compound, symmetry, case, lab value, theory, result
Cu2SnTe3, #8, "lead at the tin position, substituted fraction x = 1/5", -, r2SCAN, unit cell dimension a 7.502 Å; b-axis lattice constant 13.04 Å; lattice constant c 4.367 Å; average distance from the dopant site to its 4 nearest neighbors 2.953 Å; relative change in volume per atom 0.761 %
Zr5Pb3, #193, -, a = 8.53 Å (Mn5Si3 type), r2SCAN, unit cell dimension a 8.623 Å; lattice constant c 5.874 Å
scheelite-type ScVO4, -, -, ScVO4 (I41/amd): density 3600 kg/m³, HSE06, unit cell dimension a 4.837 Å; lattice constant c 10.64 Å; volumetric mass density 4.264 g/cm^3; mean nearest-neighbour (NN) spacing 1.792 Å; smallest interatomic separation 1.713 Å
Mg2CdZnO4, #121, "bismuth at the cadmium position, substituted fraction x = 1/8", -, r2SCAN, unit cell dimension a 4.723 Å; lattice constant c 9.296 Å; average distance from the dopant site to its 4 nearest neighbors 2.237 Å; relative change in volume per atom 1.242 %
SrRuTeO6, #149, -, -, HSE06, unit cell dimension a 5.219 Å; lattice constant c 5.381 Å; volumetric mass density 5.394 g/cm^3; mean nearest-neighbour (NN) spacing 2.005 Å; mean nearest-neighbour (NN) distance of strontium for a coordination number of 6 2.554 Å
Ti5Al11, #99, -, -, r2SCAN, unit cell dimension a 3.907 Å; lattice constant c 16.43 Å
Pt3TeS2Se3, #156, -, -, r2SCAN+D3(BJ), unit cell dimension a 3.715 Å; lattice constant c 15.71 Å
FrLiWO4, I-4, "Zn substituting for Li, 1 in 4", -, r2SCAN, unit cell dimension a 6.010 Å; lattice constant c 8.482 Å; average distance from the dopant site to its 4 nearest neighbors 1.946 Å; relative change in volume per atom 2.229 %
Rb2AgNbS4, #70, -, "a = 5.931, b = 13.57, c = 23.54 Å (diffraction, on the paper's own axes)", HSE06, unit cell dimension a 5.976 Å; b-axis lattice constant 13.89 Å; lattice constant c 23.92 Å; volumetric mass density 3.345 g/cm^3; mean nearest-neighbour (NN) spacing 2.622 Å; smallest interatomic separation 2.283 Å
RbKPb2I6, #146, "sulfur at the iodine position (site 1 of 2), substituted fraction x = 1/18", -, r2SCAN, unit cell dimension a 8.634 Å; lattice constant c 21.74 Å; average distance from the dopant site to its 4 nearest neighbors 3.012 Å; relative change in volume per atom -2.775 %
Sc6Cu5Zn, #65, -, -, r2SCAN, unit cell dimension a 4.598 Å; b-axis lattice constant 13.79 Å; lattice constant c 6.510 Å; volumetric mass density 5.252 g/cm^3; mean nearest-neighbour (NN) spacing 2.793 Å; smallest interatomic separation 2.788 Å
WTiC2, #157, -, -, r2SCAN, unit cell dimension a 5.195 Å; lattice constant c 5.778 Å
LaY5Sb6, #12, "samarium at the yttrium position (site 3 of 3), substituted fraction x = 1/15", -, PBEsol, unit cell dimension a 7.576 Å; b-axis lattice constant 13.13 Å; lattice constant c 7.575 Å; average distance from the dopant site to its 6 nearest neighbors 3.116 Å; relative change in volume per atom 0.565 %
LaZr4Se8, #166, "tellurium at the selenium position (3-fold site), substituted fraction x = 1/16", -, r2SCAN, unit cell dimension a 7.618 Å; lattice constant c 21.20 Å; average distance from the dopant site to its 3 nearest neighbors 2.907 Å; relative change in volume per atom 0.463 %
D024 TiPt3, #194, "tin at the titanium position (site 2 of 2), substituted fraction x = 1/8", -, r2SCAN, unit cell dimension a 5.569 Å; lattice constant c 9.075 Å; average distance from the dopant site to its 12 nearest neighbors 2.821 Å; relative change in volume per atom 1.060 %
B2 CoGa, Pm-3m, "Sc substituting for Co, 1 in 16", -, PBEsol, unit cell dimension a 2.872 Å; average distance from the dopant site to its 8 nearest neighbors 2.624 Å; relative change in volume per atom 3.388 %
RuCoNi2, #187, "copper at the ruthenium position, 11.1% Cu substitution", -, PBEsol, unit cell dimension a 2.537 Å; lattice constant c 8.077 Å; average distance from the dopant site to its 12 nearest neighbors 2.538 Å; relative change in volume per atom -0.695 %
Ti3NbC2N2, #160, -, -, r2SCAN, unit cell dimension a 3.059 Å; lattice constant c 29.97 Å
Fe5Si3, I4/mcm, "As substituting for Si (next to 8 Fe and 2 Si), 1 in 12", -, PBEsol, unit cell dimension a 8.752 Å; lattice constant c 4.580 Å; average distance from the dopant site to its 10 nearest neighbors 2.362 Å; relative change in volume per atom 0.870 %
Ga2Te5, #87, -, "a = 7.913, c = 6.848 Å (tetragonal), density 5.85 g/cm³ (tetragonal, single crystal, directly measured density)", HSE06, unit cell dimension a 8.084 Å; lattice constant c 6.916 Å; volumetric mass density 5.713 g/cm^3; mean nearest-neighbour (NN) spacing 2.700 Å; smallest interatomic separation 2.648 Å
ordered Hg0.25Zn0.75Te, #25, "arsenic at the tellurium position (next to 2 Hg and 2 Zn), substituted fraction x = 1/16", -, r2SCAN, unit cell dimension a 4.362 Å; b-axis lattice constant 8.732 Å; lattice constant c 6.221 Å; average distance from the dopant site to its 4 nearest neighbors 2.487 Å; relative change in volume per atom -1.671 %
Pt3Al, #127, "gold at the aluminum position, substituted fraction x = 1/8", -, r2SCAN, unit cell dimension a 5.519 Å; lattice constant c 7.808 Å; average distance from the dopant site to its 10 nearest neighbors 2.817 Å; relative change in volume per atom 0.785 %
Ni4ZnAl3, #123, -, -, r2SCAN, unit cell dimension a 2.862 Å; lattice constant c 11.42 Å; volumetric mass density 6.765 g/cm^3; mean nearest-neighbour (NN) spacing 2.468 Å; smallest interatomic separation 2.454 Å
Ir4Si5, #11, -, -, r2SCAN, unit cell dimension a 5.911 Å; b-axis lattice constant 3.622 Å; lattice constant c 12.38 Å